DFT results

Compound & Symmetry & Case & expt. & Functional & Result \\
\hline
rhombohedral Bi$_{2}$FeAlO$_{6}$ & #148 & -1% (0001) biaxial strain & - & SevenNet-l3i5 (machine-learned potential) & ΔE vs. the undeformed cell 1.823 meV/atom; average in-plane stress (tensile positive) -2.193 GPa \\
cubic SrNbO$_{3}$ & - & - & SrNbO3 (Pnma): volume = 13.07 Å³/atom (diffraction) & DFT-PBEsol & V/N 13.0 Å³ per atom \\